Calculations on Cs2LiRhF6 (Fm-3m) with LDA (remark: doubtful) yield a hole mass (harmonic mean over directions) of 7.232 m_e.
With LAK, we obtain for Cr₂GaC MAX phase (+2% [0001] uniaxial strain) a theoretical band gap of 0.00 eV. Experimentally, unstrained Cr2GaC (Cr2AlC type, P63/mmc) has a band gap of 0 eV (a metal, no gap).
With PBEsol, we obtain for cubic Co2 Nb1 Si1 (#225) a density of states within about 0.2 eV of the Fermi level of 1.126 states/eV per atom, a mean Fermi velocity of 1.840 10⁵ m/s, a spin polarisation near the Fermi level of -61.11 % and a largest spin moment on one atom of 0.776 μB.
With PBEsol, we obtain for ZnTiF6 (Fm-3m) (at 8 GPa) a volume of 13.6 Å³ per atom.
With PBEsol, we obtain for trigonal Cr1 Na1 S2 (#164) (keeping the NaRhS₂ lattice) an elastic constant C44 of 34.60 GPa, a largest spin moment on one atom of 2.830 μB, a Poisson's ratio (Hill average) of 0.245, a longitudinal speed of sound in a polycrystal of 6.005 km/s, a transverse speed of sound in a polycrystal of 3.491 km/s and an elastic Debye temperature of 443.9 K. Experimentally, unstrained Cr1 Na1 S2 (R-3m) has an ordered moment of 2.48 μB (for Cr, powder neutron diffraction).
Calculations on CaGeP2O8 (C2/c) with PBEsol yield a volume of 11.6 Å³ per atom. In the lab, it shows a volume of 11.48 Å³/atom (293 K, diffraction).
Calculations on Cu3BiS4 (I-42m) with MACE-MPA-0 (machine-learned potential) yield a volume of 20.6 Å³ per atom.
With HSE06, we obtain for trigonal Al5 As3 In1 P3 (#156) (-2.25% [112̄0] uniaxial strain) a mean transverse strain of 0.552 %.
With r2SCAN+rVV10, we obtain for monoclinic La5 O12 Sn2 (#12) a density of states within about 0.4 eV of the Fermi level of 0.855 states/eV per atom.
With PBEsol, we obtain for rhombohedral Na1 S2 Sc1 (#166) (+3% uniaxial deformation along [112̄0], cell otherwise fixed) (remark: without LO-TO splitting) a top optical phonon of 328 cm⁻¹.
Calculations on ilmenite-type ZnTiO₃ (#148) (biaxial ε_∥ = +3%, (0001) plane) with PBEsol yield a volume of 10.6 Å³ per atom.
Calculations on B1 YN (+1.5% uniaxial deformation along [001], cell otherwise fixed) with TM yield a theoretical smallest direct gap of 0.621 eV. As measured, unstrained YN (Fm-3m) has a smallest direct gap of 1.45 eV (powder, optical absorption edge).
Calculations on orthorhombic F6 Ni1 Sr2 (#64) with PBEsol yield a net moment of 0.22 μB per atom.
Calculations on rhombohedral C1 Si2 Sn7 (#160) with PBEsol yield an energy of formation of 0.54 eV per atom.
Calculations on tetragonal Ge2 Ni1 Pd2 Zr1 (#115) with SevenNet-l3i5 (machine-learned potential) (remark: without LO-TO splitting) yield a top optical phonon of 235 cm⁻¹.
With optB88-vdW, we obtain for monoclinic Ge3 Hf4 Si5 (#8) (remark: doubtful: it includes the strain energy of another functional's geometry) an energy of formation of -0.44 eV per atom.
Calculations on ScO2 (C2/m) (+1.2% biaxial strain in the (001) plane) with SevenNet-l3i5+D3(BJ) (machine-learned potential) yield an energy relative to the unstrained cell of 2.536 meV/atom and a mean in-plane stress, positive in tension of 3.124 GPa.
Calculations on orthorhombic Ag1 Cu1 Ge1 Hg1 Se4 (#40) (-2.4% [100] uniaxial strain) with HSE06 yield a density of states within about 0.4 eV of the Fermi level of 0.238 states/eV per atom.
With PBEsol, we obtain for trigonal Ag1 F6 Rb1 Si1 (#149) a bulk modulus of 27 GPa.
Calculations on orthorhombic Ba1 In2 (#74) with PBEsol yield a density of states within about 0.4 eV of the Fermi level of 0.327 states/eV per atom, a shear modulus (Hill average) of 25.33 GPa, a Young's modulus (Hill average) of 61.62 GPa, a Poisson's ratio (Hill average) of 0.216, a longitudinal speed of sound in a polycrystal of 3.277 km/s and a transverse speed of sound in a polycrystal of 1.971 km/s.
Calculations on trigonal C1 Si5 Sn2 (#156) with v2-sregTM yield a density of states within about 0.2 eV of the Fermi level of 0.255 states/eV per atom.
Calculations on hexagonal Ga2 La1 (#191) (-1% [11̄00] uniaxial strain) with HISS yield a volume of 23.7 Å³ per atom. In experiments on unstrained Ga2 La1 (P6/mmm), the volume is 23.72 Å³/atom (293 K, diffraction).
Calculations on Ir3RuCu2 (P4mm) with BLYP yield a density of states within about 0.2 eV of the Fermi level of 0.839 states/eV per atom.
With SevenNet-0 (machine-learned potential), we obtain for tetragonal As1 La2 N1 (#123) (+2.4% [110] uniaxial strain) a volume of 24.8 Å³ per atom.
With rev-vdW-DF2, we obtain for Bi2Sb2Se3Te3 (R-3m) (R-3m order with 20% unlike pairs) an energy relative to the R-3m order with 0% unlike pairs of 5.105 meV/atom.
Calculations on rhombohedral Bi1 Fe1 O3 (#161) with PBEsol+SOC (remark: not the ground state) yield a density of states within about 0.2 eV of the Fermi level of 0.632 states/eV per atom, a largest spin moment on one atom of 2.782 μB and a largest orbital moment on one atom, in size of 0.056 μB. Experimentally, it has an ordered moment of 4.11 μB (rhombohedrally distorted perovskite, single crystal, for Fe).
Calculations on trigonal In3 Ni4 Sb1 Sn2 (#156) (biaxial ε_∥ = -3.6%, (0001) plane) with r2SCAN yield a density of states within about 0.2 eV of the Fermi level of 0.343 states/eV per atom, an energy relative to the unstrained cell of 24.68 meV/atom and a mean in-plane stress, positive in tension of -6.241 GPa.
With GW (G0W0@r2SCAN), we obtain for orthorhombic C1 Ge1 Si1 Sn1 (#24) (-1% [010] uniaxial strain) a theoretical smallest direct gap of 1.184 eV.
With r2SCAN, we obtain for tetragonal Cd2 Mg1 O5 Zn2 (#119) (biaxial ε_∥ = +0.8%, (001) plane) a volume of 13.6 Å³ per atom.
With PBEsol, we obtain for triclinic Ge1 Sc2 Se4 (#1) (P1-ordered, unlike-pair fraction 61%) a volume of 23.3 Å³ per atom.
With PET-OMAD-S (machine-learned potential), we obtain for rhombohedral As8 Ga5 In3 (#160) (R3m-ordered, unlike-pair fraction 25%) an energy of formation of -0.24 eV per atom.
Calculations on orthorhombic O4 Ti1 V1 (#26) with HSE06 yield a volume of 11.0 Å³ per atom.